Calculated properties

NaAlSi in P4/nmm, Sn substituting for Al, 1 in 8; r2SCAN meta-GGA; cell length a: 4.173 Å; unit-cell parameter c: 7.289 Å; average distance from the dopant site to its 4 nearest neighbors: 2.679 Å; change in average atomic volume: 3.073 %
ordered Cd0.5Zn0.5Te in P3m1, #156, In incorporated on the Cd sublattice (InCd), 25% In; r2SCAN meta-GGA; cell length a: 4.462 Å; unit-cell parameter c: 7.528 Å; average distance from the dopant site to its 4 nearest neighbors: 2.925 Å; change in average atomic volume: 1.856 %
PbSnSeTe in R3m, In substituting for Sn, 1 in 7; DFT (PBE); calculated occupied-unoccupied gap: 0.000 eV
L12 Co3Ta, (111) face, 8.3 Å film; DFT (PBEsol); surface formation energy: 3.1 J/m²
fluorite-type cobalt disilicide in Fm-3m, #225, (111) face, 9.2 Å film; r2SCAN meta-GGA; surface formation energy: 1.7 J/m²
TiW in Cmmm, (010) surface, 11.3 Å film; DFT (PBE); density of states within about 0.2 eV of the Fermi energy: 1.378 states/eV per atom
AlSc4N5 in I4/m, (100) surface, 13.9 Å film; DFT (PBEsol); electron affinity: 3.3 eV
NbSiC2 in P3m1, #156, P incorporated on the C sublattice (PC) (site 1 of 6), 1 in 18; DFT (PBE); substitutional energy: 0.1 eV
WSeTe in P6_3mc, #186, Cl incorporated on the Se sublattice (ClSe), 1 in 8; PBE+D3(BJ); cell length a: 3.371 Å; unit-cell parameter c: 13.25 Å; average distance from the dopant site to its 3 nearest neighbors: 2.504 Å; change in average atomic volume: -0.870 %
AlIn2Sb3 in P3m1, #156, (11-20) face, 6.8 Å film; DFT (PBE); valence band maximum below the vacuum level: 4.6 eV
WMoGe2Si2 in P4mm, (110) surface, 7.0 Å film; DFT (PBE); surface formation energy: 1.9 J/m²
ordered Ta0.5Nb0.5N in Pmm2, #25, neutral Nb-on-Ta antisite defect (NbTa) (site 2 of 2), 24-atom cell; r2SCAN meta-GGA; density of states within about 0.4 eV of the Fermi energy: 0.072 states/eV per atom
AlGa2NP2 in Imm2, #44, (100) face, 7.3 Å film; PBE0@PBE; calculated smallest direct gap: 1.919 eV
rock-salt YAs in Fm-3m; DFT (PBEsol); volume per atom: 24 A^3/atom; vs measured: volume = 24.21 Å³/atom (diffraction)
ordered Sn0.5Ge0.5Te in Cm, #8; DFT-LDA (remark: doubtful: it includes the strain energy of another functional's geometry); formation energy: -0.2 eV per atom
ordered In0.5Ga0.5Se0.5Te0.5 in P3m1, #156, Sb incorporated on the Te sublattice (SbTe) (next to 3 Ga), 1 in 8; PBE+D3(BJ); substitutional energy: 1.1 eV
ordered Sc0.5Al0.5N in P3m1, #156, O incorporated on the N sublattice (ON) (next to 3 Al and 1 Sc), 1 in 18; DFT-LDA (remark: doubtful); total spin magnetic moment of the cell: 0.135 Bohr magnetons; highest spin magnetic moment among all atomic sites: 0.023 Bohr magnetons
Zn3PbSn2P6 in P-4m2, S substituting for P (site 2 of 3), 1 in 12; DFT (PBE); cell length a: 4.101 Å; unit-cell parameter c: 17.09 Å; average distance from the dopant site to its 4 nearest neighbors: 2.560 Å; change in average atomic volume: 1.256 %
Pt2SnS2Se4 in C2, #5; rev-vdW-DF2; formation energy: -0.4 eV per atom
SnGe2SiO8 in Pm; DFT (PBE); hole effective mass (harmonic mean over directions): 1.558 mₑ
TiTaGeSi3 in C2, (100) surface, 4.3 Å film; DFT (PBE); work function φ: 4.3 eV
kesterite copper zinc tin sulphide, vanadium incorporated on the Sn sublattice, 1 in 4; PET-OMat-S (machine-learned potential); substitutional energy: -0.8 eV
orthorhombic perovskite lanthanum scandium oxide, (100) face, 8.7 Å film; DFT (PBEsol); valence band maximum below the vacuum level: 5.7 eV
gadolinium oxyselenide in P-3m1, #164, (11-20) face, 3.9 Å film; DFT (PBEsol); surface formation energy: 1.0 J/m²